First-principles data

Within SevenNet-0 (machine-learned potential), GeScSbSe2Te2 in I-4m2 (-1.2% uniaxial strain along [001]) is found to have an energy relative to the unstrained cell of 1.102 meV/atom and a uniaxial stress, positive in tension of -1.039 GPa.
ZnI2O6 in P21 (+1.5% biaxial strain in the (001) plane) was studied in r2SCAN meta-GGA, where its lattice constant a equals 5.579 Å, its lattice constant b equals 5.196 Å, its lattice constant c equals 9.321 Å, its density equals 5.104 g/cm³, its mean distance to the nearest neighbour equals 1.845 Å and its shortest distance from O to its first shell of neighbours equals 1.819 Å. Measurements on ZnI2O6 (P21) find a = 10.931, b = 5.126, c = 10.929 Å (single crystal, single-crystal X-ray diffraction, on the paper's own axes). Measurements on unstrained ZnI2O6 (phase not stated) find a density of 4.98 g/cm³ (288 to 298 K).
Ni6TlAlN2 in P4/mmm (+1.5% biaxial strain in the (001) plane) was studied in MACE-MPA-0 (machine-learned potential), where its volume equals 11.6 Å³ per atom.
Zn2SSe in P-4m2 (+1.5% biaxial strain in the (001) plane, other dimensions held) was studied in Stillinger-Weber (force field), where its energy relative to the unstrained cell equals 5.171 meV/atom and its mean in-plane stress, positive in tension equals 2.505 GPa.
NbS2 in P-3m1 was studied in DFT (PBEsol), where its density of states within about 0.2 eV of the Fermi level equals 0.539 states/eV per atom and its mean Fermi velocity equals 4.878 10⁵ m/s.
MgCu2ZrO4 in P-6m2 was studied in rigid-ion Morse (force field) (remark: without LO-TO splitting), where its highest zone-center phonon frequency equals 876 cm⁻¹.
ScGe2SbTe5 in P3m1 was studied in rev-vdW-DF2, where its volume equals 29.2 Å³ per atom.
SnHfO3 in R-3 (+1.5% biaxial strain in the (0001) plane) was studied in r²SCAN+rVV10, where its mean electron effective mass equals 0.99 electron masses.
Within DFT (PBEsol), zinc-blende CdTe in F-43m (remark: doubtful) is found to have a static dielectric constant of 12.4. Experimentally, it has a static permittivity of 10.6 (297 K, from infrared measurement).
TiNbAl2 in Fm-3m was studied in MACE-MPA-0 (machine-learned potential), where its lowest optical phonon at the zone centre (negative if imaginary) equals 26.10 cm⁻¹.
Hg2Zn2Se2TeS in P3m1 was studied in optB88-vdW, where its calculated band gap equals 0.00 eV.
Within r2SCAN meta-GGA, ordered Ge0.25Si0.75O2 in C2/m (+2% biaxial strain in the (010) plane, other dimensions held) is found to have a hole mass (harmonic mean over directions) of 1.333 m_e and a mean in-plane stress, positive in tension of 10.70 GPa.